Calculated properties

LaPdSn3 [I4mm] by r2SCAN+rVV10 -> magnetic moment 0.00 μB/atom
Ag3Ta3O6(BO3)2 [P-62m] by r²SCAN -> heat of formation -2.28 eV per atom
BiB3O6 (BiBO) [P2/c] by r²SCAN -> heat of formation -2.20 eV per atom
ordered NaSn0.5Ge0.5Br3 [R3] by r2SCAN+rVV10 -> atomic volume 31.9 A^3/atom
As2O3 (arsenic(III) oxide) [Pc] by r2SCAN+rVV10 -> atomic volume 16.1 A^3/atom; vs expt.: As2O3 (P21/c): volume = 16.56 Å³/atom (diffraction)
umangite (Cu3Se2) by r2SCAN+rVV10 (remark: the magnetic order is undecided) -> maximum on-site magnetic moment 0.11 μ_B, volume magnetization μ0M 0.07 T, absolute spin polarisation at the Fermi level 21 %, energy of the lowest non-ferromagnetic order relative to the ferromagnetic state 1 meV per magnetic atom
MgIrAl2 [P42/mnm] by r²SCAN -> atomic volume 17.9 A^3/atom
PbZrS3 [Pnma] by r2SCAN+rVV10 -> heat of formation -1.33 eV per atom